{"formula": "InBAl₆N₈", "sg": "P3m1", "xc": "r²SCAN", "cell volume per atom [Å³/atom]": 10.5}
{"formula": "Sc₄NbTe₄", "sg": "C2/m", "xc": "r²SCAN", "remark": "without LO-TO splitting", "highest optical phonon frequency at Γ [cm-1]": 242}
{"formula": "TiCuZnGa", "sg": "Pmmm", "xc": "MS-B86bl", "N(E) within ~0.2 eV of EF [states/eV per atom]": 0.671, "average electron speed at the Fermi level [10⁵ m/s]": 3.860}
{"formula": "AuPbTeF", "sg": "P4/nmm", "case": "under an applied pressure of 6 GPa", "xc": "HSE06", "calculated minimum direct band gap [eV]": 1.537}
{"formula": "Pd₃In", "sg": "P6₃/mmc", "xc": "GGA-PBEsol", "remark": "without LO-TO splitting", "highest optical phonon frequency at Γ [cm-1]": 213}
{"formula": "3R-TaSe₂", "sg": "R3m", "case": "under an applied pressure of 6 GPa", "xc": "r2SCAN+D3(BJ)", "a-axis length [Å]": 3.382, "lattice parameter c [Å]": 18.15, "calculated density [g/cm3]": 9.394, "average distance from each atom to its closest neighbor [Å]": 2.563, "shortest center-to-vertex distance in the Se coordination polyhedron [Å]": 2.561, "first-shell Se bond distance (max.) [Å]": 2.567, "measured": "TaSe2 (3R, R3m) at ambient pressure: a = 3.437 Å, density = 8.6 g/cm³"}
{"formula": "In₂BN₂P", "sg": "Imm2", "xc": "r²SCAN", "ΔHf [eV per atom]": -0.23}
{"formula": "CoB", "sg": "Pnma", "case": "+1.5% shear strain between [001] and [010]", "xc": "HSE06", "remark": "without LO-TO splitting", "highest optical phonon frequency at Γ [cm-1]": 731}
{"formula": "CaYPt₄Ga₂", "sg": "P-6m2", "xc": "HSE12s", "cell volume per atom [Å³/atom]": 19.1}
{"formula": "BaMnSnSb", "sg": "Cmcm", "xc": "GGA-PBEsol", "remark": "without LO-TO splitting", "highest optical phonon frequency at Γ [cm-1]": 219}
{"formula": "ZrTa₂Rh₉", "sg": "P-3m1", "case": "+2% strain along [11-20], no Poisson relaxation", "xc": "PET-OMat-S (machine-learned potential)", "remark": "without LO-TO splitting", "highest optical phonon frequency at Γ [cm-1]": 227}
{"formula": "Sn₂GeSTe₂", "sg": "P3m1", "xc": "PET-MAD-S 1.6 (machine-learned potential)", "bulk modulus B [GPa]": 28}
{"formula": "rock-salt ScS", "sg": "Fm-3m", "case": "+1.2% uniaxial strain along [110]", "xc": "HSE06", "remark": "without LO-TO splitting", "highest optical phonon frequency at Γ [cm-1]": 330}
{"formula": "Sr2PBr", "sg": "I41/amd", "xc": "HSE06", "cell volume per atom [Å³/atom]": 31.7}
{"formula": "AlB₂N₃", "sg": "Cm", "case": "under an applied pressure of 7.5 GPa", "xc": "HSE06", "calculated minimum direct band gap [eV]": 4.591}
{"formula": "PtAu3", "sg": "C2/m", "case": "+2.4% biaxial strain in the (001) plane, other dimensions held", "xc": "optB88-vdW", "remark": "doubtful: the average over energy may be far from the value at the Fermi level itself, and can even change the other way", "N(E) within ~0.2 eV of EF [states/eV per atom]": 0.398}
{"formula": "CrCu3", "sg": "Fm-3m", "xc": "r2SCAN+SOC", "remark": "not the ground state", "N(E) within ~0.2 eV of EF [states/eV per atom]": 0.385, "highest spin moment of any atom [μ_B]": 3.587, "maximum on-site orbital magnetic moment (absolute value) [μ_B]": 0.019}
{"formula": "BaSbO₃", "sg": "R-3", "xc": "SevenNet-l3i5 (machine-learned potential)", "lowest zone-center optical phonon frequency (negative if imaginary) [cm-1]": 22.37}
{"formula": "Y₂ScInN₄", "sg": "R3m", "xc": "r²SCAN", "remark": "doubtful", "hole eff. mass (directional harmonic avg.) [mₑ]": 0.445}
{"formula": "Sc₄NS₃", "sg": "Cmmm", "xc": "GGA-PBEsol", "ΔHf [eV per atom]": -1.98}
{"formula": "Zr3Nb3N4", "sg": "R32", "case": "on the lattice of Zr3Mo3N4", "xc": "r²SCAN", "average distance from each atom to its closest neighbor [Å]": 2.163, "mean Nb-site bond distance (CN = 4) [Å]": 2.153}
{"formula": "AlNiP", "sg": "I4/mmm", "xc": "MVS", "N(E) within ~0.2 eV of EF [states/eV per atom]": 0.401}
{"formula": "NbMo₇", "sg": "P4/mmm", "xc": "HSE06", "calculated E_gap [eV]": 0.00}
{"formula": "Ga3P2Sb", "sg": "I-4m2", "xc": "HSE06", "calculated E_gap [eV]": 1.24, "measured": "Ga3P2Sb (alloy, F-43m): band gap = 1.7 eV (film, spectroscopic ellipsometry)"}